{"compound": "intermetallic Ag₂CuAl₆", "space_group": "No. 71", "method": "r²SCAN", "lattice parameter a [Å]": 4.152, "cell parameter along the b axis [Å]": 6.042, "lattice parameter c [Å]": 12.56, "calculated density [g cm⁻³]": 4.648, "mean distance to the closest neighbouring atom [Å]": 2.515}
{"compound": "MnZn2WO6", "space_group": "P1", "system": "spins parallel", "method": "GGA-PBEsol", "lattice parameter a [Å]": 5.195, "cell parameter along the b axis [Å]": 5.195, "lattice parameter c [Å]": 5.522, "calculated density [g cm⁻³]": 7.134, "mean distance to the closest neighbouring atom [Å]": 1.926}
{"compound": "S₂Se₂VZr", "space_group": "No. 164", "system": "(0001) plane strained biaxially by -1%", "method": "rev-vdW-DF2", "lattice parameter a [Å]": 3.493, "lattice parameter c [Å]": 11.83, "calculated density [g cm⁻³]": 4.840, "mean distance to the closest neighbouring atom [Å]": 2.528, "minimum first-shell coordination distance d_min of Zr [Å]": 2.538, "maximum first-shell bond length around zirconium [Å]": 2.538}
{"compound": "W2Mo2SeTe7", "space_group": "Cm", "method": "r2SCAN+rVV10", "lattice parameter a [Å]": 28.92, "cell parameter along the b axis [Å]": 3.514, "lattice parameter c [Å]": 6.089, "calculated density [g cm⁻³]": 8.411, "mean distance to the closest neighbouring atom [Å]": 2.679, "angle between the a and c axes of the conventional cell [deg]": 102.1}
{"compound": "zirconium nickel silicide ZrNiSi₃", "space_group": "No. 65", "system": "under 6 GPa", "method": "r²SCAN", "lattice parameter a [Å]": 3.839, "cell parameter along the b axis [Å]": 20.08, "lattice parameter c [Å]": 3.742, "calculated density [g cm⁻³]": 5.394, "mean distance to the closest neighbouring atom [Å]": 2.305, "minimum first-shell coordination distance d_min of Si [Å]": 2.144}
{"compound": "brownmillerite-type In₂O₅Sr₂", "system": "(100) plane strained biaxially by +0.8%", "method": "r²SCAN", "lattice parameter a [Å]": 15.76, "cell parameter along the b axis [Å]": 6.128, "lattice parameter c [Å]": 5.893, "calculated density [g cm⁻³]": 5.658, "mean distance to the closest neighbouring atom [Å]": 2.175, "minimum first-shell coordination distance d_min of In [Å]": 2.031, "expt.": "In2O5Sr2 (Ima2): a = 15.84, b = 6.049, c = 5.81 Å (diffraction, on the paper's own axes)"}
{"compound": "silver nickel tin antimonide Ag₇Ni₂Sn₂Sb", "space_group": "No. 164", "system": "under 12 GPa", "method": "r²SCAN", "lattice parameter a [Å]": 4.478, "lattice parameter c [Å]": 11.10, "calculated density [g cm⁻³]": 10.62, "mean distance to the closest neighbouring atom [Å]": 2.705, "average first-shell bond length around the Ag site [Å]": 2.918}
{"compound": "3R-CCl₂Lu₂", "system": "-1% strain applied along the [1-100] axis", "method": "r2SCAN+D3(BJ)", "lattice parameter a [Å]": 3.562, "lattice parameter c [Å]": 27.10, "calculated density [g cm⁻³]": 7.199, "mean distance to the closest neighbouring atom [Å]": 2.529, "minimum first-shell coordination distance d_min of C [Å]": 2.423, "maximum first-shell bond length around carbon [Å]": 2.442, "expt.": "unstrained CCl2Lu2 (3-layer polytype, R-3m): a = 3.602, c = 27.16 Å (X-ray diffraction)"}
{"compound": "δ-AuSn", "system": "+1.5% strain applied along the [0001] axis", "method": "r²SCAN", "lattice parameter a [Å]": 4.342, "lattice parameter c [Å]": 5.668, "calculated density [g cm⁻³]": 11.33, "mean distance to the closest neighbouring atom [Å]": 2.857, "minimum first-shell coordination distance d_min of Au [Å]": 2.834, "maximum first-shell bond length around gold [Å]": 2.880, "expt.": "unstrained AuSn (NiAs (B8) type, P63/mmc): a = 4.323, c = 5.523 Å (powder, X-ray diffraction); unstrained AuSn (δ, NiAs type, P63/mmc): density 11.74 g/cm³"}
{"compound": "C₈H₁₂N₄", "space_group": "No. 2", "method": "HSE06+D3", "lattice parameter a [Å]": 5.310, "cell parameter along the b axis [Å]": 6.091, "lattice parameter c [Å]": 7.530, "calculated density [g cm⁻³]": 1.200, "mean distance to the closest neighbouring atom [Å]": 1.143, "expt.": "a = 5.422, b = 6.157, c = 7.628 Å (183 K, X-ray diffraction, on the paper's own axes)"}
{"compound": "Tl2AsBi", "space_group": "I-42d", "system": "-1.2% biaxial strain in the (110) plane", "method": "r²SCAN", "lattice parameter a [Å]": 6.603, "lattice parameter c [Å]": 12.90, "calculated density [g cm⁻³]": 8.182, "mean distance to the closest neighbouring atom [Å]": 2.779, "minimum first-shell coordination distance d_min of Bi [Å]": 2.952, "maximum first-shell bond length around bismuth [Å]": 2.971}
{"compound": "Mg4SnSiO8", "space_group": "P3m1", "system": "+2% uniaxial strain along [1-100]", "method": "r²SCAN", "lattice parameter a [Å]": 6.087, "lattice parameter c [Å]": 5.009, "calculated density [g cm⁻³]": 3.907, "mean distance to the closest neighbouring atom [Å]": 1.858, "minimum first-shell coordination distance d_min of O [Å]": 1.646, "maximum first-shell bond length around oxygen [Å]": 2.138}